DFT results

* Au2GaSe3 in Cc, fixed Au2GaTe3 cell: HSE06 computed band gap 0.00 eV
* C4N5Se3 in P-1, fixed C4N5S3 cell: HSE06+D3(BJ) DOS near EF (about ±0.4 eV) 0.146 states/eV per atom
* Hg3AsI3 in Pm: TASK effective mass of electrons 0.10 m₀
* Ti2CoN2 in I4/mmm, fixed Hf2CoN2 cell: r2SCAN DOS near EF (about ±0.2 eV) 0.394 states/eV per atom, near-EF spin polarization 16.01 %
* BaHSI in P6_3mc: LDA bulk modulus K 23 GPa
* RhNiAl2 in Fm-3m: rSCAN ΔEf -0.86 eV atom⁻¹
* Ti4Te3SeH4I4 in R3m: PBE0 computed band gap 2.20 eV
* Ta3WC3 in R3m: r2SCAN computed band gap 0.00 eV
* distrontium cuprate in Immm: r2SCAN distance from Sr to its farthest first-shell neighbor 2.639 angstrom
* ε-dititanium nitride, [001] axis strained uniaxially by -1.5%: OFR2 cell volume per atom 12.1 Å³/atom; vs expt.: unstrained Ti2N (P42/mnm): volume 12.37 Å³/atom (diffraction)
* SnZrTiSe6 in Cm: r2SCAN+rVV10 density 5.384 g/cm^3, average distance from each atom to its closest neighbor 2.611 angstrom, a 19.58 angstrom, b-axis lattice constant 3.731 angstrom, lattice parameter c 6.179 angstrom, lattice parameter β (conventional cell) 90.80 °
* NiAs-type PtSn, (11-20) biaxial strain, ε∥ = +2.25%, ε⊥ = 0: LDA computed band gap 0.00 eV; vs expt.: unstrained PtSn (B8_1, P63/mmc): band gap 0 eV (a metal, no gap)
* Ca2In3MnS8 in R-3m: SevenNet-l3i5 (machine-learned potential) ΔEf -0.93 eV atom⁻¹
* Co7Ga in I4/mmm: MACE-MPA-0 (machine-learned potential) VRH shear modulus G 82.04 GPa, E_Hill 213.9 GPa, C11 246.5 GPa, C12 144.4 GPa, C13 153.0 GPa, C33 240.9 GPa
* TaRu2Al2Ge in I4/mmm: r2SCAN ΔEf -0.49 eV atom⁻¹
* GeSeTe in Immm, P = 4.5 GPa: rVV10 computed band gap 0.00 eV
* In2Al5As6Sb in R3m: vdW-DF3-opt1 computed band gap 0.00 eV
* Ir4CoAl5 in P4/mmm, +1.2% biaxial strain parallel to (001): MS2 computed band gap 0.00 eV
* Mn2Ir2Co2GaSi in P-4m2, (001) biaxial strain, ε∥ = +1.5%, ε⊥ = 0: r2SCAN magnetization M 1.15 μB/atom
* Nb5Mo3 in P4/mmm, P = 10 GPa: PBEsol cell volume per atom 15.9 Å³/atom
* FeAl in Pm-3m, +3% shear strain between [001] and [110]: HSE06 (remark: doubtful: the cells may be in different spin or electronic states, so their differences needn't come from the stated change) DOS near EF (about ±0.2 eV) 0.164 states/eV per atom, near-EF spin polarization -18.96 %, largest single-site spin moment (m_max) 1.036 Bohr magnetons; vs expt.: unstrained FeAl (Pm-3m): ordered moment 0 μB (for Fe)
* TiRuRhTl in F-43m, fixed TiRuRhAl cell: LDA (VWN) computed band gap 0.00 eV
* silica in P6_322, [11-20] axis strained uniaxially by -2.4%: PBEsol effective mass of electrons 0.56 m₀; vs expt.: SiO2 (amorphous): electron mass 0.5 m_e (film, tunnelling effective mass, thermally grown thin oxide, Fowler-Nordheim tunnelling)
* BaNi2Ga5 in Immm: PBEsol cell volume per atom 17.7 Å³/atom
* Li7Mn5O12 in P2/m, -3% biaxial strain parallel to (100): r2SCAN (remark: doubtful: the run may have ended in a false, metastable or unconverged electronic or spin state) DOS near EF (about ±0.4 eV) 0.330 states/eV per atom, near-EF spin polarization 33.75 %, largest single-site spin moment (m_max) 3.502 Bohr magnetons
* AsS in C2/c, at 3 GPa: r2SCAN+D3(BJ) computed band gap 1.47 eV; vs expt.: AsS (realgar, P21/c) at ambient pressure: band gap 2.5 eV
* NaFeP in P4/nmm, P = 1.5 GPa: r2SCAN DOS near EF (about ±0.2 eV) 0.367 states/eV per atom
* α-PbO2-type tin dioxide, (100) biaxial strain, ε∥ = -4.5%, ε⊥ = 0: HSE06 strong-absorption onset (α = 10 μm⁻¹) 5.718 eV, reflectance R at λ = 589 nm 9.400 %, real part of the complex refractive index at 589 nm 1.884, Im(ñ) at 589 nm 0.000, real part of the complex refractive index at 193 nm 2.132, Im(ñ) at 193 nm 0.250; vs expt.: unstrained SnO2 (P42/mnm): refractive index 1.997 (at 589 nm)
* Fe4NiAl2 in R-3m, P = 2 GPa: MS-B86bl magnetization M 1.19 μB/atom
* Sc2C3N6 in R-3c, at 5 GPa: r2SCAN directionally averaged hole effective mass (harmonic mean) 1.401 m₀
* Ti2InAl in P4/mmm: MACE-MPA-0 (machine-learned potential) C44 98.74 GPa, Poisson's ratio (Hill) 0.252, polycrystalline longitudinal sound velocity 5.926 km s⁻¹, isotropic aggregate VS 3.412 km s⁻¹, Debye temperature ΘD from the average sound velocity 434.2 K
* NaAu3ZrTe4 in P-42m: PBEsol computed lowest direct bandgap 0.626 eV